We ran mBJ on InAl<sub>2</sub>N<sub>3</sub> [Pm, No. 6] and found that its calculated E<sub>gap</sub> is 2.48 eV.

We ran HSE03 on the (110) surface of ThCl4 [I41/amd] (14.9 Å film) and found that its calculated E<sub>gap</sub> is 5.07 eV.

When a sheet of HfSnSe4 is calculated with DFT-HSE06 (remark: doubtful: the step to a band edge, which was taken from another method's bands, may not hold here), the calculated E<sub>gap</sub> is 0.00 eV.

When a 2D sheet of bismuthinite (Bi<sub>2</sub>S<sub>3</sub>) (1L) is calculated with HSE06@PBE, the calculated E<sub>gap</sub> is 2.18 eV. As measured, bulk Bi2S3 (Pnma) has a band gap of 1.28 eV.

When BaSi<sub>2</sub> [P6/mmm, No. 191] is calculated with DFT (LDA), the calculated E<sub>gap</sub> is 0.00 eV. In the lab, BaSi2 (phase not stated) shows a band gap of 1.3 eV (indirect, approximate).

When the Sc<sub>2</sub>O<sub>3</sub>(100) surface [C2/m, No. 12] (5.6 Å thick layer) is calculated with DFT-HSE06, the calculated E<sub>gap</sub> is 5.53 eV. When bulk Sc2O3 (bixbyite, Ia-3) is measured, the band gap is 6.3 eV.

When the (110) surface of CdSe [Fm-3m] (4.0 Å film) is calculated with DFT-r2SCAN, the calculated E<sub>gap</sub> is 1.26 eV. When bulk CdSe (hexagonal (α)) is measured, the band gap is 1.7 eV (direct).

When a (10-10) surface slab of PdCrSb<sub>2</sub> (~7 Å thick, outermost Sb replaced by P) is calculated with DFT-PBEsol, the calculated E<sub>gap</sub> is 0.00 eV.

We ran AM05 on CuNbO<sub>3</sub> [R-3c, No. 167] and found that its calculated E<sub>gap</sub> is 0.37 eV. Experimentally, CuNbO3 (C2/m) has a band gap of 2.0 eV.

We ran DFT-HSE06 on beta-SbO<sub>2</sub> [C2/c, No. 15] and found that its calculated E<sub>gap</sub> is 3.39 eV. Experiment gives SbO2 (phase not stated) an optical gap of 2.95 eV (UV spectroscopy).

We ran GW (G0W0@PBE) on Al<sub>2</sub>Ga<sub>2</sub>Te<sub>2</sub>SeS [P3m1, No. 156] and found that its calculated E<sub>gap</sub> is 1.32 eV.

When rhombohedral Bi [R-3m] is calculated with PBEsol+SOC, the calculated E<sub>gap</sub> is 0.00 eV. In experiments on it, the smallest direct gap is 0.01 eV (0 K, L-point gap of a semimetal, indirect band overlap).